| Compound | Space group | Case | Functional | Remark | Result | experiment |
|---|---|---|---|---|---|---|
| L12 TiCo3 | Pm-3m | +0.75% uniaxial strain along [111] | DFT-PBEsol | - | lattice constant a 3.554 angstrom; volumetric mass density 8.313 g/cm³; ⟨d_NN⟩ 2.506 angstrom; minimum first-shell coordination distance d_min of Ti 2.506 angstrom; distance from titanium to the furthest atom in its first coordination sphere 2.520 angstrom; average transverse strain -0.080 % | unstrained TiCo3 (Pm-3m): a = 3.612 Å (295 K) |
| rhombohedral InAu2RhLa4 | R-3m | at 4.5 GPa | DFT-r2SCAN | - | lattice constant a 5.249 angstrom; c lattice constant 25.32 angstrom; volumetric mass density 9.627 g/cm³; ⟨d_NN⟩ 3.026 angstrom; minimum first-shell coordination distance d_min of La 2.829 angstrom; distance from lanthanum to the furthest atom in its first coordination sphere 3.628 angstrom | - |
| cubic Laves phase Co2Y | Fd-3m | -0.8% biaxial strain in the (111) plane | DFT-PBEsol | - | lattice constant a 7.026 angstrom; volumetric mass density 7.922 g/cm³; ⟨d_NN⟩ 2.618 angstrom; minimum first-shell coordination distance d_min of Co 2.470 angstrom; distance from cobalt to the furthest atom in its first coordination sphere 2.498 angstrom; ε_⊥ (normal to the (111) plane) 0.876 % | unstrained Co2Y (Laves phase, Fd-3m): a = 7.216 Å (X-ray powder diffraction) |
| tetragonal Al4CuIr3 | P4/mmm | - | DFT-r2SCAN | - | lattice constant a 2.971 angstrom; c lattice constant 12.04 angstrom; volumetric mass density 11.69 g/cm³; ⟨d_NN⟩ 2.579 angstrom | - |
| orthorhombic CuAg2F4 | Cmce | +0.5% biaxial strain in the (001) plane | DFT-r2SCAN | - | lattice constant a 9.274 angstrom; lattice parameter b 7.750 angstrom; c lattice constant 6.016 angstrom; volumetric mass density 5.458 g/cm³; ⟨d_NN⟩ 2.033 angstrom; minimum first-shell coordination distance d_min of Ag 2.393 angstrom | - |
| trigonal Al3Ni5 | P3m1 | spins ferromagnetic | DFT-PBEsol | - | lattice constant a 2.640 angstrom; c lattice constant 15.79 angstrom; volumetric mass density 6.524 g/cm³; ⟨d_NN⟩ 2.430 angstrom | Al3Ni5 (Cmmm): density 6.7 g/cm³ |
| tetragonal ZnPd2MgSr | I-4m2 | - | DFT-r2SCAN | - | lattice constant a 4.238 angstrom; c lattice constant 11.55 angstrom; volumetric mass density 6.244 g/cm³; ⟨d_NN⟩ 2.751 angstrom | - |
| hexagonal WCoAs2 | P63/mmc | - | DFT-r2SCAN | - | lattice constant a 3.437 angstrom; c lattice constant 11.60 angstrom; volumetric mass density 10.99 g/cm³; ⟨d_NN⟩ 2.409 angstrom | - |
| orthorhombic OF2 | Pnma | at 4 GPa | r2SCAN+D3(BJ) | doubtful | lattice constant a 9.194 angstrom; lattice parameter b 2.856 angstrom; c lattice constant 4.961 angstrom; volumetric mass density 2.753 g/cm³; ⟨d_NN⟩ 1.414 angstrom; minimum first-shell coordination distance d_min of O 1.413 angstrom | - |
| cubic Ba3SiO | Pm-3m | - | DFT-r2SCAN | - | lattice constant a 5.362 angstrom; volumetric mass density 4.914 g/cm³; ⟨d_NN⟩ 2.903 angstrom | - |
| monoclinic MnCr2 | C2/m | -1.5% biaxial strain in the (010) plane | DFT-r2SCAN | - | lattice constant a 8.703 angstrom; lattice parameter b 2.831 angstrom; c lattice constant 5.532 angstrom; volumetric mass density 8.169 g/cm³; ⟨d_NN⟩ 2.389 angstrom; minimum first-shell coordination distance d_min of Cr 2.387 angstrom | - |
| hexagonal Pb3Au2 | P63/mmc | -0.5% biaxial strain in the (0001) plane | DFT-r2SCAN | - | lattice constant a 4.731 angstrom; c lattice constant 13.95 angstrom; volumetric mass density 12.47 g/cm³; ⟨d_NN⟩ 2.934 angstrom; minimum first-shell coordination distance d_min of Au 2.873 angstrom; distance from gold to the furthest atom in its first coordination sphere 3.086 angstrom | - |
| hexagonal PtRu9 | P-6m2 | - | DFT-r2SCAN | - | lattice constant a 2.715 angstrom; c lattice constant 21.52 angstrom; volumetric mass density 13.35 g/cm³; ⟨d_NN⟩ 2.631 angstrom; minimum first-shell coordination distance d_min of Pt 2.715 angstrom; distance from platinum to the furthest atom in its first coordination sphere 2.778 angstrom | - |
| rhombohedral Ge3Si3C8 | R3m | - | DFT-r2SCAN | - | lattice constant a 3.094 angstrom; c lattice constant 52.96 angstrom; volumetric mass density 4.518 g/cm³; ⟨d_NN⟩ 1.848 angstrom | - |
| WS2 | P-6m2 | at 3 GPa | HSE06+D3 | - | lattice constant a 3.118 angstrom; c lattice constant 6.500 angstrom; volumetric mass density 7.525 g/cm³; ⟨d_NN⟩ 2.382 angstrom; minimum first-shell coordination distance d_min of W 2.382 angstrom; distance from tungsten to the furthest atom in its first coordination sphere 2.382 angstrom | WS2 (tungstenite, hexagonal, P63/mmc) at ambient pressure: density 7.5 g/cm³ (283 K) |
| CsGdO2 | P63/mmc | +3% biaxial strain in the (0001) plane | DFT-PBEsol | - | lattice constant a 3.666 angstrom; c lattice constant 13.31 angstrom; volumetric mass density 6.903 g/cm³; ⟨d_NN⟩ 2.557 angstrom; minimum first-shell coordination distance d_min of Gd 2.384 angstrom; distance from gadolinium to the furthest atom in its first coordination sphere 2.384 angstrom | - |
| Ir2AgCu3Al2 | R3m | +1% biaxial strain in the (0001) plane | DFT-r2SCAN | - | lattice constant a 4.288 angstrom; c lattice constant 20.40 angstrom; volumetric mass density 11.30 g/cm³; ⟨d_NN⟩ 2.509 angstrom; minimum first-shell coordination distance d_min of Ag 2.545 angstrom; distance from silver to the furthest atom in its first coordination sphere 2.641 angstrom | - |
| rhombohedral Fe3VZr2 | R-3m | spins 120° order | DFT-PBEsol | - | lattice constant a 5.073 angstrom; c lattice constant 11.20 angstrom; volumetric mass density 8.001 g/cm³; ⟨d_NN⟩ 2.493 angstrom | - |
| monoclinic Pb4S3Te | C2/m | +0.75% uniaxial strain along [100] | DFT-HSE06 | - | lattice constant a 14.45 angstrom; lattice parameter b 4.298 angstrom; c lattice constant 7.444 angstrom; volumetric mass density 7.676 g/cm³; ⟨d_NN⟩ 3.013 angstrom; minimum first-shell coordination distance d_min of Te 3.154 angstrom | - |
| tetragonal Al3Ni4MgCa2 | P-4m2 | +0.8% uniaxial strain along [001] | DFT-r2SCAN | - | lattice constant a 4.213 angstrom; c lattice constant 9.713 angstrom; volumetric mass density 4.046 g/cm³; ⟨d_NN⟩ 2.555 angstrom; minimum first-shell coordination distance d_min of Ni 2.376 angstrom; distance from nickel to the furthest atom in its first coordination sphere 2.505 angstrom | - |
| orthorhombic WRh2MnO8 | Cmmm | -1.2% biaxial strain in the (100) plane | DFT-r2SCAN | - | lattice constant a 6.470 angstrom; lattice parameter b 6.385 angstrom; c lattice constant 5.993 angstrom; volumetric mass density 7.681 g/cm³; ⟨d_NN⟩ 1.931 angstrom; minimum first-shell coordination distance d_min of W 1.923 angstrom | - |
| SnSb3 | R-3m | - | DFT-r2SCAN | - | lattice constant a 8.617 angstrom; c lattice constant 11.46 angstrom; volumetric mass density 6.544 g/cm³; ⟨d_NN⟩ 2.902 angstrom; shortest interatomic distance involving Sn 2.981 angstrom | - |
| tetragonal CuCoNb2 | I4/mmm | -3% uniaxial strain along [110] | DFT-r2SCAN | - | lattice constant a 3.768 angstrom; c lattice constant 16.01 angstrom; volumetric mass density 9.011 g/cm³; ⟨d_NN⟩ 2.551 angstrom; minimum first-shell coordination distance d_min of Nb 2.495 angstrom; distance from niobium to the furthest atom in its first coordination sphere 3.025 angstrom | - |
| cubic BiScCa2O6 | Fm-3m | - | DFT-HSE06 | - | lattice constant a 8.151 angstrom; volumetric mass density 5.276 g/cm³; ⟨d_NN⟩ 2.205 angstrom | - |